First-principles data

1. Al2BGaSb4 (space group No. 25): PBEsol (remark: without LO-TO splitting) top zone-centre optical mode 480 cm-1
2. FeSi-type CoSi, +1.2% biaxial strain in the (001) plane: GFN1-xTB (tight binding) (remark: without LO-TO splitting) top zone-centre optical mode 405 cm-1; vs expt.: unstrained CoSi (B20 cubic, P213): highest zone-centre phonon 423.4 cm⁻¹ (single crystal, 40 K, inelastic neutron scattering)
3. PdTe2, 2D sheet: MACE-MPA-0 (machine-learned potential) (remark: without LO-TO splitting) top zone-centre optical mode 210 cm-1
4. BaLiP (space group No. 187), on the lattice of LiBaAs: PET-MAD-S 1.6 (machine-learned potential) (remark: without LO-TO splitting) top zone-centre optical mode 323 cm-1
5. LaSi2Zn3 (space group No. 191): PBE (remark: without LO-TO splitting) top zone-centre optical mode 295 cm-1
6. Al2O3 (space group No. 160), +2.4% uniaxial strain along [0001]: PET-MAD-S 1.6+D3(BJ) (machine-learned potential) (remark: without LO-TO splitting) top zone-centre optical mode 890 cm-1; vs expt.: unstrained Al2O3 (corundum, R-3c): highest zone-centre phonon 751 cm⁻¹ (ceramic, Raman backscattering)
7. Al8Pt3Ti (space group No. 21): PET-OMat-S (machine-learned potential) (remark: without LO-TO splitting) top zone-centre optical mode 391 cm-1
8. As2CrMn (space group No. 58): SevenNet-l3i5 (machine-learned potential) (remark: without LO-TO splitting) top zone-centre optical mode 230 cm-1
9. ordered Ge0.875Si0.125 (space group No. 156), +3% biaxial strain in the (0001) plane, other dimensions held: GFN1-xTB (tight binding) (remark: without LO-TO splitting) top zone-centre optical mode 282 cm-1
10. Al3Co (space group No. 123), +2.4% biaxial strain in the (001) plane: MEAM (force field) (remark: without LO-TO splitting) top zone-centre optical mode 344 cm-1
11. CdGeMg (space group No. 119): SevenNet-0 (machine-learned potential) (remark: doubtful: it relaxed to a cell whose proportions differ from the given one's by over 8%; without LO-TO splitting) top zone-centre optical mode 249 cm-1
12. AlPt3 (space group No. 221): optB88-vdW (remark: without LO-TO splitting) top zone-centre optical mode 205 cm-1
13. ordered AlSb0.5As0.5 (space group No. 160), -0.8% biaxial strain in the (0001) plane: PBE (remark: without LO-TO splitting) top zone-centre optical mode 349 cm-1
14. MoNa2O4 (space group No. 63): r²SCAN (remark: without LO-TO splitting) top zone-centre optical mode 927 cm-1; vs expt.: MoNa2O4 (cubic spinel, Fd-3m): highest zone-centre phonon 888 cm⁻¹ (powder, 300 K, Raman spectroscopy)
15. HfSSe (space group No. 164), +3% biaxial strain in the (0001) plane, other dimensions held: PET-MAD-S 1.6+D3(BJ) (machine-learned potential) (remark: without LO-TO splitting) top zone-centre optical mode 303 cm-1
16. NaAlSi (space group P4/nmm), +1.5% uniaxial strain along [001]: PBEsol (remark: without LO-TO splitting) top zone-centre optical mode 399 cm-1
17. Ge7SeTe6 (space group No. 146): PBEsol (remark: without LO-TO splitting) top zone-centre optical mode 170 cm-1
18. ordered In0.5Ga0.5Se, 2D sheet: PBE (remark: without LO-TO splitting) top zone-centre optical mode 261 cm-1
19. BiO2TeY (space group No. 107): PBE+D3(BJ) (remark: without LO-TO splitting) top zone-centre optical mode 463 cm-1
20. GeN2OSi (space group No. 4): PBEsol (remark: without LO-TO splitting) top zone-centre optical mode 986 cm-1
21. CGeSn2 (space group No. 156): MACE-MPA-0 (machine-learned potential) (remark: without LO-TO splitting) top zone-centre optical mode 493 cm-1
22. Hf2SiGeO8 (space group Imm2): SevenNet-0+D3(BJ) (machine-learned potential) (remark: without LO-TO splitting) top zone-centre optical mode 858 cm-1
23. ClLi (space group No. 186): PBE+D3 (remark: without LO-TO splitting) top zone-centre optical mode 388 cm-1; vs expt.: ClLi (Fm-3m): highest zone-centre phonon 201 cm⁻¹ (film, far-infrared transmission)
24. As2CaCd2 (space group No. 164), -1.5% biaxial strain in the (0001) plane: WC (remark: without LO-TO splitting) top zone-centre optical mode 195 cm-1